Simulation summary

Pb₂MgSbBi (Cmc2₁) by r2SCAN meta-GGA -> bulk modulus B 32 GPa
LaSO (Cmce), -1.2% biaxial strain parallel to (010) by DFT (PBEsol) -> atomic volume 18.6 Å³ per atom [lab value: unstrained LaSO (Cmce): volume = 19.43 Å³/atom (diffraction)]